First-principles data

| crystal | space group | system | functional | remark | result | experimental value |
|---|---|---|---|---|---|---|
| antifluorite Rb2Se | Fm-3m | at 2 GPa | DFT (r2SCAN) | - | lattice constant a 7.780 Å; mass density 3.525 g cm⁻³; avg. NN distance r_NN 3.369 Å; minimum first-shell coordination distance d_min of Rb 3.369 Å; longest Rb bond length in the first coordination shell 3.369 Å; relative change in volume ΔV/V_0 -9.816 % | Rb2Se (Fm-3m) at ambient pressure: a = 8.019 Å (diffraction), density 3.22 g/cm³ |
| trigonal MoReS2Te2 | P3m1, trigonal | - | DFT (r2SCAN) | - | calculated band gap E_g 0.00 eV | - |
| 3C-SiC | - | - | SCAN | doubtful: it includes the strain energy of another functional's geometry | energy relative to the R3m phase -725.5 meV per atom | - |
| trigonal Hf2SSe3 | P3m1, trigonal | under biaxial strain of +1% in the (0001) plane | PBE+D3(BJ) | - | lattice constant a 3.723 Å; c-axis lattice parameter 11.95 Å; mass density 7.244 g cm⁻³; avg. NN distance r_NN 2.630 Å; minimum first-shell coordination distance d_min of S 2.548 Å; longest S bond length in the first coordination shell 2.548 Å | - |
| KAuRe2O8 | I-4 | - | LDA+U | - | calculated band gap E_g 1.34 eV | - |
| tetragonal Ti4IrNi3 | P4/mmm, tetragonal | - | WC | - | calculated band gap E_g 0.00 eV | - |
| tetragonal Ba3CaP2O | P4/mmm, tetragonal | - | DFT (r2SCAN) | - | mean density of states in a window of roughly ±0.2 eV centred on E_F 0.135 states/eV per atom | - |
| orthorhombic LiZrNbAg | Pmm2, orthorhombic | - | DFT (PBE) | - | lattice constant a 2.772 Å; b lattice parameter 4.451 Å; c-axis lattice parameter 11.85 Å; mass density 6.788 g cm⁻³; avg. NN distance r_NN 2.692 Å; minimum first-shell coordination distance d_min of Li 2.600 Å | - |
| CrN | I4/mmm | -1.6% uniaxial strain along [110] | DFT (PBE) | - | lattice constant a 2.913 Å; c-axis lattice parameter 4.127 Å; mass density 6.259 g cm⁻³; avg. NN distance r_NN 2.040 Å; minimum first-shell coordination distance d_min of Cr 2.040 Å; longest Cr bond length in the first coordination shell 2.080 Å | unstrained CrN (B1, Fm-3m): density 6.1 g/cm³ (X-ray density) |
| O3-type NaCrO2 | - | in the NaMoO2 lattice | DFT (r2SCAN) | - | magnetization M 0.75 Bohr magnetons per atom | - |
| monoclinic InGa2AlSb4 | Cm, monoclinic | - | HSE06@PBE | - | calculated direct gap E_g,dir 0.797 eV | - |
| orthorhombic TiVSi2 | Pmmm, orthorhombic | - | PET-OMat-S (machine-learned potential) | - | lowest optical phonon frequency at Γ (imaginary shown as negative) 59.39 1/cm | - |
| face-centered cubic Y | - | - | DFT (PBEsol) | - | bulk modulus B_0 42 GPa | Y (hcp, P63/mmc): bulk modulus 40 GPa (equation of state fit) |
| W8CoNiSi2 | P422 | -4.5% biaxial strain in the (001) plane | DFT (PBEsol) | - | perpendicular strain ε_⊥ along the (001) normal 4.247 % | - |
| rhombohedral KNbO3 | - | P = 6 GPa | PW91 | without LO-TO splitting | top zone-centre optical mode 568 1/cm | KNbO3 (R3m) at ambient pressure: highest zone-centre phonon 600 cm⁻¹ (A1(TO) frequency) |
| tetragonal Sn2SSe | P4/mmm, tetragonal | - | PW91 | - | C44 21.23 GPa | - |